Calculated properties

compound  symmetry  case  measured  method  result
Pd2Pt5Sb  Pbam  -  -  r2SCAN  colour CIELAB (L*) 83; colour CIELAB (a*) 1; colour CIELAB (b*) 3; colour CIELAB (C*) 3
NiRbI3  P6_3/mmc  -  -  HSE06  calculated band gap 2.53 eV
SnPd6Sb2  P-62m  -  -  r2SCAN  electrons per atom (filled shells, Sb 5s) 1.6; band centre from the Fermi level (filled shells, Sb 5s) -10.27 eV; electrons per atom (filled shells, Sb 5p) 3.2; band centre from the Fermi level (filled shells, Sb 5p) -4.68 eV
Al7Ag5Sr  Imm2  -  -  r2SCAN  interband ε2 (0.5 eV) 66; interband ε2 (0.75 eV) 49; interband ε2 (1 eV) 49; interband ε2 (1.25 eV) 38; interband ε2 (1.5 eV) 36; interband ε2 (2 eV) 31
MgCuLiS2  Pccm  -  -  r2SCAN + SOC  r2SCAN gap with the coupling 2.34 eV
Ag2Au4In  I4/mmm  -  -  r2SCAN  mean Bader basin volume (Ag) 15.8 Å³; mean Bader basin volume (Au) 20.8 Å³; mean Bader basin volume (In) 19.3 Å³
(C8H12N2)(C2H2O4)  P-1  -  -  r2SCAN+rVV10  distance to the next valence band 0.18 eV
Sn3GaPt12  P4/mmm  119Sn Mössbauer parameters  -  r2SCAN  mean isomer shift against CaSnO3 or SnO2 1.43 mm/s
Ga2Zn4Ca3  C2/m  -  -  r2SCAN  reflectance (450 nm) 56 %; reflectance (550 nm) 60 %; reflectance (633 nm) 61 %; reflectance (650 nm) 60 %
C2H5CuINS  P31c  -  volume = 14.87 Å³/atom (296 K, diffraction)  r2SCAN+rVV10  volume 14.2 Å³ per atom
Sr2TeSe  R3m  -  -  r2SCAN+rVV10  energy above hull 97 meV/atom; cohesive energy 4.39 eV/atom; density 4.68 g/cm³; formation energy with spin-orbit coupling -2.112 eV/atom
Sn4AlPd3Sr2  P-4m2  -  -  r2SCAN  electrons per atom (filled shells, Pd 4d) 9.4; band centre from the Fermi level (filled shells, Pd 4d) -3.22 eV; electrons per atom (filled shells, Al 3p) 2.2; band centre from the Fermi level (filled shells, Al 3p) -3.61 eV; electrons per atom (filled shells, Sn 5s) 1.4; band centre from the Fermi level (filled shells, Sn 5s) -7.56 eV
Sr2Pt2Cu  Immm  -  -  r2SCAN  colour CIELAB (L*) 71; colour CIELAB (a*) -1; colour CIELAB (b*) 3; colour CIELAB (C*) 3
Sn2PtRh  Pmc2_1  -  -  r2SCAN  states at Fermi level with spin-orbit coupling 0.23 per eV per atom
PtCs2Br2Cl2  Pmm2  -  -  r2SCAN+rVV10  volume 37.9 Å³ per atom
Pd3RhTi4  P4/mmm  -  -  r2SCAN  nearest neighbours (Ti–Rh) 2.68 Å; nearest neighbours (Ti–Pd) 2.77 Å